First-principles data

formula & space group & experiment & theory & remark & volume per atom [Å³ per atom] \\
\hline
phenacite-type Li$_{2}$WO$_{4}$ & - & volume 13.61 Å³/atom (diffraction) & BLYP & - & 14.4 \\
trigonal FeBr$_{2}$ & P$\bar{3}$m1, no. 164 & volume 25.63 Å³/atom (293 K, diffraction) & HSE06 & - & 29.4 \\
rhombohedral Ca$_{2}$N & R$\bar{3}$m, no. 166 & volume 24.02 Å³/atom (298 K, diffraction) & vdW-DF-cx & - & 23.2 \\
Sb5O7I & P21/c & volume 19.20 Å³/atom (diffraction) & RPBE & it relaxed far from the starting structure & 26.2 \\
hexagonal close-packed Tc & - & volume 14.30 Å³/atom (diffraction) & BLYP & - & 15.1 \\
Cs2CdGe3Se8 & P212121 & volume 31.10 Å³/atom (293 K, diffraction) & r²SCAN+D3 & - & 31.3 \\
monoclinic K$_{3}$CdB$_{5}$O$_{10}$ & P2$_{1}$/c, no. 14 & volume 13.75 Å³/atom (296 K, diffraction) & r²SCAN+D4 & - & 13.3 \\
trigonal SrCd$_{2}$Sb$_{2}$ & P$\bar{3}$m1, no. 164 & volume 30.04 Å³/atom (diffraction) & r²SCAN & - & 30.8 \\